trigonal Al₂YInN₄ (P3m1, no. 156) was studied in mBJ, where its hole conductivity effective mass (directional harmonic mean) equals 0.676 m₀. monoclinic C₁₂H₈O₂S (C2/c, no. 15) (at 1 gigapascals) was studied in r²SCAN+D3(BJ), where its hole conductivity effective mass (directional harmonic mean) equals 2.486 m₀. Within r2SCAN, Ga2Sc3N5 (C2/m) (+3% biaxial strain in the (010) plane) is found to have a hole conductivity effective mass (directional harmonic mean) of 0.494 m₀, an energy relative to the unstrained structure of 22.07 meV per atom and a mean in-plane stress σ_∥ (positive = tensile) of 10.34 GPa. Na2AgTlF6 (R3) was studied in PBEsol (remark: doubtful), where its hole conductivity effective mass (directional harmonic mean) equals 5.222 m₀. CdSiP2 (I-42d) (-1.5% biaxial strain in the (001) plane) was studied in PBEsol, where its hole conductivity effective mass (directional harmonic mean) equals 0.279 m₀, its energy relative to the unstrained structure equals 3.299 meV per atom and its mean in-plane stress σ_∥ (positive = tensile) equals -1.641 GPa. Measurements on unstrained CdSiP2 (chalcopyrite, I-42d) find a hole mass of 0.7 m_e. orthorhombic SnSSe (I2₁2₁2₁, no. 24) was studied in GLLB-SC, where its hole conductivity effective mass (directional harmonic mean) equals 0.685 m₀. Within LDA, 2H-WSe₂ (+1.12% shear deformation between [11̄00] and [112̄0]) is found to have a hole conductivity effective mass (directional harmonic mean) of 0.797 m₀, an energy relative to the unstrained structure of 0.636 meV per atom and a shear stress σ_s of 0.927 GPa. In experiments on WSe2 (1H monolayer, P63/mmc), the hole mass is 0.4 m_e (monolayer, doped, scanning SET compressibility). Within r2SCAN, orthorhombic Ag₃PSe₄ (Pmn2₁, no. 31) (+3% biaxial strain in (001), no Poisson relaxation) (remark: doubtful) is found to have a hole conductivity effective mass (directional harmonic mean) of 1.101 m₀. Within GLLB-SC, monoclinic Al₈GaInAs₄P₆ (Pm, no. 6) (+1.5% biaxial strain in (001), no Poisson relaxation) is found to have a hole conductivity effective mass (directional harmonic mean) of 0.314 m₀. monoclinic LiNaK₄B₂P₄ (Cm, no. 8) (at 3 gigapascals) was studied in PBEsol+D3, where its hole conductivity effective mass (directional harmonic mean) equals 0.976 m₀. Within PBEsol, tetragonal WNiSr₂O₆ (I4/m, no. 87) (remark: doubtful) is found to have a hole conductivity effective mass (directional harmonic mean) of 0.745 m₀. Within AM05, post-aragonite CaCO₃ (at 4 gigapascals) (remark: doubtful) is found to have a hole conductivity effective mass (directional harmonic mean) of 1.357 m₀.